Crystal  Symmetry  System  measured  Functional  Remark  Result
GaBiSb2Te6  R3m, #160  fixed BiInSb2Te6 cell  -  r²SCAN+D3(BJ)  -  mean nearest-neighbour distance 2.999 Å; average Ga-site bond length (6 nearest neighbors) 2.945 Å
ordered Na0.75Li0.25S  P-6m2, #187  uniaxial [0001] strain of -3%  -  DFT (PBEsol)  -  lowest optical phonon frequency at Γ (imaginary shown as negative) -69.71 cm^-1
zinc-blende aluminum arsenide  F-43m, #216  +4.5% [001] uniaxial strain, lateral dimensions fixed  unstrained AlAs (zinc blende, F-43m): highest zone-centre phonon = 363 cm⁻¹ (Raman)  DFT (PBE)  without LO-TO splitting  ω_max(Γ) 329 cm^-1
B2 YZn  Pm-3m  -  volume = 22.90 Å³/atom (diffraction)  DFT-LDA  -  volume 21.0 A^3/atom
VNbSe4  P21/c  spins alternating (001) planes  -  HSEsol  -  largest local magnetic moment (spin contribution) 1.635 μB
rubidium-intercalated graphite (RbC8)  -  uniaxial [010] strain of -1.5%  -  PET-OMAD-S (machine-learned potential)  -  volume 13.0 A^3/atom
ordered In0.5Al0.5  Cmmm, #65  -  -  DFT (PBE)  -  electronic density of states near the Fermi level (within about 0.2 eV) 0.407 states/eV per atom; mean Fermi speed 14.55 10⁵ m/s
RbHg2BO3F2  R32  -  -  mBJ  -  effective mass of electrons 0.77 mₑ
Ag6HgCl8  Fm-3m, #225  -  -  PET-OMat-S (machine-learned potential)  -  C44 5.71 GPa
SnS (tin monosulfide)  Fm-3m, #225  fixed SnSe cell  unstrained SnS (Pnma): shear modulus = 14.5 GPa (ultrasonic pulse echo), Young's modulus = 39.6 GPa (ultrasonic pulse echo), Poisson's ratio = 0.251 (polycrystal, 97% dense, ultrasonic longitudinal and transverse speeds)  SevenNet-0 (machine-learned potential)  -  Hill-averaged shear modulus GH 18.03 GPa; VRH-averaged elastic modulus E 45.49 GPa; C11 68.57 GPa; C12 13.40 GPa; C44 13.48 GPa; ν_VRH 0.262
InLi  Pm-3m, #221  -  -  PBE+D3(BJ)  -  electronic density of states near the Fermi level (within about 0.2 eV) 0.285 states/eV per atom; mean Fermi speed 12.47 10⁵ m/s
TaHf2S5Se  P3m1, #156  uniaxial [1-100] strain of +3%  -  DFT (PBE)  -  electronic density of states near the Fermi level (within about 0.2 eV) 0.278 states/eV per atom
Ir5Th  P6/mmm, #191  -  -  DFT (PBEsol)  -  heat of formation -0.37 eV per atom
WReS3Se  P3m1, #156  -  -  DFT-LDA  -  electronic density of states near the Fermi level (within about 0.2 eV) 0.404 states/eV per atom
KTaO3 (potassium tantalate)  Pm-3m, #221  uniaxial [110] strain of +1.5%  unstrained KTaO3 (cubic, Pm-3m): density = 7.015 g/cm³ (single crystal)  DFT (PBEsol)  -  theoretical density 6.957 g/cm³; mean nearest-neighbour distance 2.159 Å; minimum first-shell distance around O 1.992 Å; maximum distance from O to its first-shell neighbors 2.004 Å; avg. transverse strain εT -0.388 %
CuCo5  P-6m2, #187  -  -  MEAM (force field)  -  Hill-averaged shear modulus GH 79.78 GPa; VRH-averaged elastic modulus E 210.5 GPa; C11 317.2 GPa; C12 141.6 GPa; C13 130.8 GPa; C33 308.9 GPa
h-boron nitride  P6_3/mmc, #194  uniaxial [0001] strain of +2%  unstrained BN (P63/mmc): volume = 9.04 Å³/atom (diffraction)  r²SCAN+rVV10  -  volume 9.0 A^3/atom
Co3Cd2O5  I-4m2, #119  -  -  PET-OMat-S (machine-learned potential)  -  Hill-averaged shear modulus GH 27.18 GPa; VRH-averaged elastic modulus E 75.46 GPa; C11 168.5 GPa; C12 76.95 GPa; C13 99.50 GPa; C33 125.3 GPa
ordered Cd0.75Zn0.25Se  P-43m, #215  -  -  r2SCAN meta-GGA  -  bulk modulus B 55 GPa
VWMoS6  -  sheet, on the lattice of NbWMoS6  -  DFT-LDA  -  mean nearest-neighbour distance 2.360 Å; thickness excluding van der Waals radii 3.058 Å; average V-site bond length (6 nearest neighbors) 2.340 Å
In3La  Pm-3m, #221  -  -  DFT (PBEsol)  -  electronic density of states near the Fermi level (within about 0.2 eV) 0.525 states/eV per atom; Hill-averaged shear modulus GH 32.88 GPa; VRH-averaged elastic modulus E 83.09 GPa; C11 97.40 GPa; C12 39.17 GPa; C44 35.65 GPa
Sn2Mg2STe3  Pmmm, #47  -  -  PET-MAD-S 1.6 (machine-learned potential)  -  bulk modulus B 47 GPa
PdCo  P-6m2, #187  uniaxial [0001] strain of +0.75%  unstrained Pd0.5Co0.5 (alloy): band gap = 0 eV (metallic, no gap)  DFT (PBE)  -  calculated energy gap 0.00 eV
W2MoSi6  C222  -1.6% biaxial strain in the (100) plane  -  r2SCAN meta-GGA  -  maximum distance from Mo to its first-shell neighbors 2.638 Å; ε⊥ (normal to the (100) plane) 0.803 %
Sc2BiFeO6  Cm  -  -  DFT-LDA  -  total magnetic moment per atom 0.50 μ_B/atom
AlIr  P6_3/mmc, #194  -  -  DFT (PBEsol)  -  volume 15.5 A^3/atom
Sn2CO2  I-4m2  -  -  DFT (PBEsol)  -  volume 14.2 A^3/atom
Al2GeSiO7  Cm, #8  -  -  AM05  -  effective mass of electrons 0.45 mₑ
tetragonal strontium magnesium tungstate  -  biaxially strained by -3% in the (001) plane  -  DFT (PBE)  -  total energy per atom referenced to zero strain 17.51 meV atom⁻¹; average in-plane stress (tensile positive) -7.386 GPa
In3ClBr2  P-6m2, #187  -  -  DFT (PBEsol)  -  C13 23.14 GPa; C33 39.76 GPa; C44 11.29 GPa
Sr2ZrTiO6  Fm-3m  -  -  DFT (PBEsol)  -  calculated energy gap 2.45 eV
ordered Ge0.25Si0.75  Pmma, #51  -  -  GFN1-xTB (tight binding)  -  volume 22.5 A^3/atom